Computed values

CsPbF3 [R3c] / r2SCAN / static dielectric constant 13.6
Ba2 O2 Se1 Te1 Zn2 [P3m1] / r2SCAN / static dielectric constant 11.6
F10 Mn1 Sr4 [I4/m] / r²SCAN+U and HSE06 / static dielectric constant 8.7
C6H3Li2N3O7 [P21] / r²SCAN and r²SCAN+rVV10 / static dielectric constant 5.0
Sr2AlSbTe5 [Cmc21] / r²SCAN and r²SCAN+rVV10 / static dielectric constant 32.6
Ba4 In2 Se5 Te2 [P4/mbm] / r²SCAN and r²SCAN+rVV10 / static dielectric constant 13.5
As1 Cu1 Ni2 O6 [R3] / r²SCAN+U and HSE06 / static dielectric constant 18.5
spinel Sn3N4 [Fd-3m] / r2SCAN / static dielectric constant 15.4
stannite Cu2HgGeS4 / r2SCAN / static dielectric constant 15.4
orthorhombic germanium monosulfide [Pnma] / r²SCAN and r²SCAN+rVV10 / static dielectric constant 18.0; vs expt.: static permittivity 25.1 (along c)
Hf2Se3S [P-3m1] / r²SCAN and r²SCAN+rVV10 / static dielectric constant 30.1
Co1 O6 Pd1 Pt2 [Cmmm] / r²SCAN+U and HSE06 / static dielectric constant 10.8